Q: What does RPBE give for the (101) face of CuO (copper(II) oxide) (No. 131) (7.7 Å film)?
A: The work function is 5.2 eV.
In experiments on CuO (tenorite, C2/c), the work function is 5.3 eV.

Task: estimate the r2SCAN result for an ultrathin sheet of ZrCl (zirconium(I) chloride).
Answer: work function 3.8 eV

Task: estimate the PBE result for the (010) face of PbSi₂Ge₃ (No. 44) (6.1 Å film).
Answer: work function 4.5 eV

Q: What does r²SCAN+rVV10 give for the (10-10) surface of hcp Cd (P63/mmc) (7.6 Å film)?
A: The work function is 4.2 eV.
When Cd (P63/mmc) is measured, the work function is 4.08 eV.